Computed values

| Crystal | Space group | Method | Volume [Å^3/atom] | lab value |
|---|---|---|---|---|
| NaNdO2 | No. 141 | r²SCAN | 15.4 | - |
| Li2CaSn4 | No. 139 | r²SCAN | 24.5 | - |
| Ag4Ga | No. 87 | r2SCAN+rVV10 | 16.7 | - |
| AcCu2Zn9 | No. 141 | r²SCAN | 15.7 | - |
| CaCuF4 | I4/mcm | r²SCAN | 12.4 | volume 12.43 Å³/atom (diffraction) |
| LaTiGe3 | No. 194 | r²SCAN | 20.4 | - |
| SrPbGeO5 | No. 15 | r²SCAN | 14.4 | - |
| CaPdIn5 | No. 123 | GGA-PBEsol | 23.2 | - |
| xanthiosite (trinickel bis(arsenate)) | No. 14 | r2SCAN+U | 10.8 | volume 10.79 Å³/atom (diffraction) |
| Zn4Se3S | R3m | r²SCAN | 21.9 | - |
| NaZn2InTe4 | I-42m | r2SCAN+rVV10 | 32.4 | - |
| Nd(OH)2Br | No. 11 | r²SCAN | 13.6 | - |
| CuBe3S4 | No. 121 | r²SCAN | 15.2 | - |
| CuTaF6 | No. 148 | r2SCAN+rVV10 | 13.2 | - |
| aluminium arsenite | No. 148 | r2SCAN+rVV10 | 12.3 | - |
| SrAu2(SO4)4 | No. 70 | HSE | 16.4 | - |